compound & symmetry & case & method & remark & result & lab value \\
\hline
RbGaC$_{2}$O$_{6}$ & R$\bar{3}$ & lattice fixed to that of RbAlC$_{2}$O$_{6}$ & r2SCAN+D3(BJ) & without LO-TO splitting & highest Γ-point phonon frequency 1443 cm^-1 & - \\
indium vanadate & I4$_{1}$/amd & - & r2SCAN & - & crystallographic density D$_{x}$ 5.203 g/cc; average distance from each atom to its closest neighbor 1.780 angstrom; cell parameter a 6.807 angstrom; length of lattice vector c 6.330 angstrom; mean interatomic distance between indium and its 8 nearest neighbouring atoms 2.306 angstrom & InVO4 (phase not stated): density = 4.61 g/cm³ (crystalline phase) \\
WHfS$_{4}$ & P$\bar{6}$m2 & - & r2SCAN+D3(BJ) & - & cell parameter a 3.339 angstrom; length of lattice vector c 12.35 angstrom; crystallographic density D$_{x}$ 6.833 g/cc; average distance from each atom to its closest neighbor 2.476 angstrom & - \\
MgGa2S2Te2 & C2 & - & PET-OMAD-S+D3(BJ) (machine-learned potential) & - & ΔH$_{f}$ -0.7 eV/atom & - \\
Hg5Se2Te3 & R3m & - & LDA & - & lowest zone-centre optic mode frequency (negative when imaginary) 16.16 cm^-1 & - \\
Mg$_{2}$HgZn$_{5}$S$_{8}$ & P3m1 & - & HISS & - & atomic volume 21 Å^3/atom & - \\
HfNb$_{2}$C$_{3}$ & P$\bar{3}$m1 & - & HISS+SOC & - & average DOS within approximately ±0.2 eV of the Fermi level 0.204 states/eV per atom & - \\
MgLaCu2Al & I-4m2 & - & HSEsol & - & calculated E$_{g}$ 0.0 eV & - \\
AgMgCuSe2 & P2/c & - & HSE06 & doubtful: it includes the strain energy of another functional's geometry & ΔH$_{f}$ -0.6 eV/atom & - \\
Ti3Sn2S5Se5 & P3m1 & at 6 GPa & rVV10 & - & average DOS within approximately ±0.4 eV of the Fermi level 0.315 states/eV per atom & - \\
Hf2Se3Te & Cm & at 8 GPa & HSE06+D3(BJ) & - & calculated E$_{g}$ 0.0 eV & - \\
In$_{2}$GaSb$_{3}$ & Imm2 & - & LDA & - & ΔH$_{f}$ -0.1 eV/atom & - \\
Si2Se3 & R-3m & on the lattice of Ge2Se3 & r2SCAN+rVV10 & - & lowest zone-centre optic mode frequency (negative when imaginary) 39.05 cm^-1 & - \\
CdHgZnSe3 & Cm & - & r2SCAN & - & ⟨d$_{NN}$⟩ (Se site, 4-fold coordination) 2.597 angstrom & - \\
Na$_{2}$SnGeCl$_{6}$ & R3 & - & PET-MAD-S 1.6 (machine-learned potential) & - & ΔH$_{f}$ -1.5 eV/atom & - \\
K$_{3}$HCl$_{2}$ & P$\bar{3}$m1 & - & GAM & - & lowest zone-centre optic mode frequency (negative when imaginary) 58.52 cm^-1; ε$_{∞}$ (isotropic average) 2.355; mean long-wavelength refractive index 1.535; birefringence (n$_{e}$ − n$_{o}$) -0.005 & - \\
BaIn$_{2}$P$_{2}$ & R$\bar{3}$m & - & PBEsol & - & K$_{0}$ 53 GPa & - \\
Mg4PdAg & P4/mmm & - & r2SCAN & doubtful: the k-mesh, or the interpolation on it, may be too coarse & cell parameter a 3.251 angstrom; length of lattice vector c 10.57 angstrom & - \\
BaSrLa$_{4}$Ca$_{2}$O$_{10}$ & I422 & - & PBEsol & - & harmonic mean of the directional hole effective masses 3.558 m₀ & - \\
BaSrCa$_{2}$O$_{2}$Se$_{2}$ & P3m1 & - & MACE-MPA-0 (machine-learned potential) & without LO-TO splitting & highest Γ-point phonon frequency 534 cm^-1 & - \\
Sr$_{2}$BN$_{2}$I & R$\bar{3}$m & - & LDA & doubtful: it includes the strain energy of another functional's geometry & ΔH$_{f}$ -1.5 eV/atom & - \\
Ba$_{2}$TaSnO$_{6}$ & P4/mmm & ε_[110] = +0.75%, uniaxial & MACE-MPA-0 (machine-learned potential) & - & atomic volume 15 Å^3/atom & - \\
Al$_{3}$NP$_{2}$ & P3m1 & (0001) biaxial strain, ε = -1% & B3PW91 & - & calculated E$_{g}$ 1.3 eV & - \\
Pt$_{2}$CuAu & I4/mmm & - & PET-OMAD-S (machine-learned potential) & - & ΔH$_{f}$ 0.0 eV/atom & - \\
NiGaO$_{3}$ & P6$_{3}$/mmc & - & PBEsol & without LO-TO splitting & highest Γ-point phonon frequency 718 cm^-1 & - \\
InGa$_{3}$Al$_{3}$As$_{7}$ & R3m & - & LDA & doubtful: it includes the strain energy of another functional's geometry & ΔH$_{f}$ -0.4 eV/atom & - \\
Ta$_{3}$Sn & Cmmm & - & PBEsol & - & atomic volume 18 Å^3/atom & Ta3Sn (Pm-3n): volume = 18.36 Å³/atom (diffraction) \\
Ag2ScGaSe2Te2 & C2 & - & PBEsol & without LO-TO splitting & highest Γ-point phonon frequency 281 cm^-1 & - \\
ScPd$_{2}$Ga & P6$_{3}$/mmc & - & PBEsol & - & lowest zone-centre optic mode frequency (negative when imaginary) 65.51 cm^-1; phonon-limited in-plane resistivity ρ$_{ab}$ at 300 K 19.10 μΩ cm; c-axis resistivity due to electron-phonon scattering at 300 K 38.46 μΩ cm; λ 0.477; electron mean free path at 300 K 5.062 nm & - \\
VNi2Zn & P4/mmm & - & LDA & - & average DOS within approximately ±0.2 eV of the Fermi level 0.662 states/eV per atom; Fermi velocity averaged over the Fermi surface 3.686 10⁵ m/s & - \\
TaMoSi$_{2}$C$_{4}$ & P3m1 & pressurized to 4 GPa & optB88-vdW & - & average DOS within approximately ±0.2 eV of the Fermi level 0.434 states/eV per atom & - \\
Pb$_{2}$SeTe & P4/nmm & (001) biaxial strain, ε = +2.4% & PET-OMat-S (machine-learned potential) & without LO-TO splitting & highest Γ-point phonon frequency 125 cm^-1 & - \\